DFT results

Measurements on Cu3AsSe4 (sphalerite) at ambient pressure find a density of 5.61 g/cm³ (experimental). At the r2SCAN meta-GGA level, Cu3AsSe4 (space group No. 215) (external pressure of 1 GPa) shows a lattice parameter a of 5.531 Å, a volumetric mass density of 5.708 g/cm^3, a mean NN distance of 2.383 Å, a minimum first-shell coordination distance d_min of Se of 2.370 Å, a longest Se bond length in the first coordination shell of 2.472 Å and a volume change of -1.423 %.

At the r2SCAN meta-GGA level, YSc5WO12 (space group No. 1) ((001) plane strained biaxially by -2%) shows a lattice parameter a of 5.938 Å, a b lattice parameter of 6.031 Å, a c of 6.325 Å, a volumetric mass density of 5.261 g/cm^3, a mean NN distance of 1.993 Å and a minimum first-shell coordination distance d_min of O of 1.892 Å.

According to r2SCAN meta-GGA, YWN3 (space group No. 161) has a lattice parameter a of 5.544 Å, a c of 13.78 Å, a volumetric mass density of 8.552 g/cm^3, a mean NN distance of 1.971 Å, a minimum first-shell coordination distance d_min of N of 1.875 Å and a longest N bond length in the first coordination shell of 1.875 Å.

Measurements on CuC2NH2Br (P-1) find a = 3.901, b = 6.928, c = 7.731 Å (120 K, X-ray diffraction, on the paper's own axes). According to r2SCAN+D3(BJ), CuC2NH2Br (space group No. 2) has a lattice parameter a of 3.785 Å, a b lattice parameter of 6.898 Å, a c of 7.728 Å, a volumetric mass density of 3.279 g/cm^3, a mean NN distance of 1.446 Å and a minimum first-shell coordination distance d_min of H of 1.083 Å.

Experimentally, InSb (F-43m) has a = 6.48 Å (cubic) and a density of 5.77 g/cm³ (300 K). According to r2SCAN meta-GGA, zinc blende indium monoantimonide has a lattice parameter a of 6.556 Å, a volumetric mass density of 5.578 g/cm^3, a mean NN distance of 2.839 Å, a minimum first-shell coordination distance d_min of In of 2.839 Å and a longest In bond length in the first coordination shell of 2.839 Å.

According to r2SCAN meta-GGA, B3P2Sb (space group No. 156) has a lattice parameter a of 3.383 Å, a c of 8.321 Å, a volumetric mass density of 4.353 g/cm^3, a mean NN distance of 1.994 Å, a minimum first-shell coordination distance d_min of Sb of 2.150 Å and a longest Sb bond length in the first coordination shell of 2.296 Å.

According to r2SCAN meta-GGA, InAl3P3Sb (space group No. 156) has a lattice parameter a of 4.057 Å, a c of 13.40 Å, a volumetric mass density of 3.568 g/cm^3 and a mean NN distance of 2.436 Å.

According to r2SCAN meta-GGA, Mg2Cd3S2Te3 (space group Imm2) has a lattice parameter a of 4.415 Å, a b lattice parameter of 22.16 Å, a c of 6.161 Å, a volumetric mass density of 4.589 g/cm^3, a mean NN distance of 2.609 Å and an average distance from Cd to its 4 nearest neighbors of 2.708 Å.